We ran r²SCAN on a (110)-oriented slab of Fe4Ge (roughly 9 Å in thickness, outermost Fe sites occupied by Os) and found that its magnetic moment is 1.72 μB/atom.

When trigonal Ni3Cu2Al (#164) is calculated with r²SCAN, the lattice constant a is 4.999 Å, the lattice constant c is 6.168 Å, the density is 8.213 g/cm³, the mean distance to the nearest neighbour is 2.464 Å and the shortest distance between two atoms is 2.446 Å.

When Ge incorporated on the P sublattice in rhombohedral Sr2CaP2O8 (#166) (1 out of 8) is calculated with r²SCAN, the substitution energy is 6.18 eV.

We ran BEEF-vdW on La incorporated on the Y sublattice in cubic MgYCu2 (#225) (1 out of 8) and found that its density of states within about 0.4 eV of the Fermi level is 0.665 states/eV per atom.

When MgAu2ZnAl (P3m1) is calculated with HSE (remark: doubtful: it includes the strain energy of another functional's geometry), the formation energy is -0.42 eV/atom.

When the (010) surface of Sr3Pd2Sn3 (C2/m) (11.7 Å film) is calculated with r²SCAN, the surface energy is 1.05 J/m2.

When B2 VRu (#221) is calculated with optB86b-vdW, the density of states within about 0.4 eV of the Fermi level is 1.662 states/eV per atom.

When Al incorporated on the Ni sublattice in orthorhombic RuCoNi2Si8 (#69) (1 out of 4) is calculated with r²SCAN+SOC, the density of states within about 0.4 eV of the Fermi level is 0.201 states/eV per atom.

When tetragonal MgY2Sn9 (#123) is calculated with HSE, the density of states within about 0.4 eV of the Fermi level is 0.423 states/eV per atom.

When Lu incorporated on the Sr sublattice in orthorhombic SrH4N2 (#70) (1 out of 4) is calculated with HSE (remark: doubtful), the net spin moment of the cell is 0.250 μB and the largest spin moment on one atom is 0.006 μB.

We ran GGA-PBEsol on monoclinic BaGe3TeSe3 (#8) and found that its formation energy is -0.56 eV/atom.

When a neutral Mg vacancy in Mg2CuAs2O8 (P-1) (26-atom cell) is calculated with r²SCAN, the net spin moment of the cell is 0.000 μB and the largest spin moment on one atom is 0.000 μB.

When a (100) slab of orthorhombic CuInS2 (#62) (12.8-Å-thick slab) is calculated with HSE, the surface energy is 0.23 J/m2.

When a (11-20) slab of rhombohedral PtNi2Si3 (#160) (7.4-Å-thick slab) is calculated with HSE (remark: doubtful: it includes the strain energy of another functional's geometry), the surface energy is 1.47 J/m2.

When orthorhombic La2SeSTe4 (#38) is calculated with rVV10, the calculated band gap is 0.00 eV.

We ran MACE-MPA-0+D3(BJ) (machine-learned potential) on a neutral Ga-site vacancy (site 2 of 8) in trigonal Ga8TeSe6S (#156) (supercell size: 48 atoms, reference: pure elements) and found that its formation energy is 2.09 eV.

When a (110) slab of orthorhombic SrRhZn (#62) (7.7-Å-thick slab) is calculated with r²SCAN+D3(BJ)-ATM, the density of states within about 0.2 eV of the Fermi level is 0.484 states/eV per atom.

When the (101) surface of YB4 (P4/mbm) (6.9 Å film) is calculated with HSE12s (remark: doubtful: it includes the strain energy of another functional's geometry), the surface energy is 2.49 J/m2.

When neutral Y on the Pt site in tetragonal Y2Pt2Bi (#127) (supercell size: 30 atoms, reference: pure elements) is calculated with SOGGA (remark: doubtful: it includes the strain energy of another functional's geometry), the formation energy is 2.11 eV.

We ran r²SCAN on Ni substituting for Co in La5CoSn (P4/mmm) (1 in 4) and found that its density of states within about 0.4 eV of the Fermi level is 1.130 states/eV per atom.

We ran GGA-PBEsol on a neutral As-on-Sb antisite (site 5 of 6) in Ga2Al2AsSb3 (Cm) (48-atom cell, from the pure elements) (remark: doubtful: it relaxed to a cell whose proportions differ from the given one's by over 8%) and found that its formation energy is -0.34 eV.

When Mg incorporated on the Ag sublattice in tetragonal Pd5AgSi (#123) (1 out of 4) is calculated with HSE, the density of states within about 0.4 eV of the Fermi level is 0.278 states/eV per atom.

When Zn incorporated on the Al sublattice in trigonal LaAl2Ge2 (#164) (1 out of 12) is calculated with GGA-PBEsol, the density of states within about 0.4 eV of the Fermi level is 0.352 states/eV per atom.

When a (110) slab of tetragonal Sc5Ru4In (#123) (4.5-Å-thick slab) is calculated with HSE, the work function is 3.46 eV.

We ran GGA-PBEsol on a (11-20)-oriented slab of VTlF2 (thickness t ≈ 10 Å (ordered-cell indices), Ga substitution at the outermost Tl sites) and found that its largest spin moment on one atom is 2.331 μB.

We ran r²SCAN on a neutral Mg-site vacancy in tetragonal Mg2CdZn2Se5 (#119) (30-atom supercell) and found that its calculated widest gap near the Fermi level is 1.821 eV and its calculated gap between filled and empty levels is 0.000 eV.

When a (010) slab of monoclinic YInSe3 (#11) (6.2-Å-thick slab) is calculated with GW (G0W0@PBE), the calculated smallest direct gap is 3.292 eV.

We ran r²SCAN+rVV10 on a (010) slab of monoclinic Sr2Ni2Sn2N (#12) (4.2-Å-thick slab) and found that its calculated band gap is 0.00 eV.

When an isolated sheet of ε-InSe (layer number N = 1) is calculated with HSE06@PBE, the calculated band gap is 2.30 eV. Experiment gives InSe (P-6m2) an optical gap of 2.84 eV (film, 1 layer, 300 K, photoluminescence).

When monoclinic HfZr5P2As2 (#8) is calculated with r²SCAN, the mean distance from Hf to its 4 nearest neighbours is 2.693 Å and the mean distance from Zr to its 4 nearest neighbours is 2.660 Å.

When a (001) slab of monoclinic RbO3 (#14) (7.4-Å-thick slab) is calculated with r²SCAN, the calculated band gap is 0.78 eV.

We ran r²SCAN on a (110) slab of orthorhombic Ca2Zn3Ge (#26) (7.6-Å-thick slab) and found that its mean distance to the nearest neighbour is 2.669 Å, its distance between the film's outermost nuclei is 6.479 Å and its shortest distance between two atoms is 2.431 Å.